KAuSe (Cmcm): theory against experiment

Volume
- calculated, DFT (LDA): 26.86 Å³/atom
- calculated, DFT-r2SCAN: 30.02 Å³/atom
- calculated, optB86b-vdW: 29.1 Å³/atom
- calculated, PET-MAD-S 1.6 (machine-learned potential): 30.41 Å³/atom
- calculated, HSE12s: 31.35 Å³/atom
- calculated, DFT-HSE06: 31.56 Å³/atom
- calculated, DFT-PBE: 32.45 Å³/atom
- calculated, r2SCAN+SOC: 29.99 Å³/atom
- calculated, HSE06+D3: 27.33 Å³/atom
- calculated, SevenNet-l3i5 (machine-learned potential): 32.55 Å³/atom
- calculated, DFT-PBEsol: 29.16 Å³/atom
- calculated, PET-OMat-S (machine-learned potential): 32.64 Å³/atom
- calculated, r2SCANh: 30.01 Å³/atom
- calculated, PET-OMAD-S (machine-learned potential): 29.05 Å³/atom
- expt.: 29.27 Å³/atom (diffraction)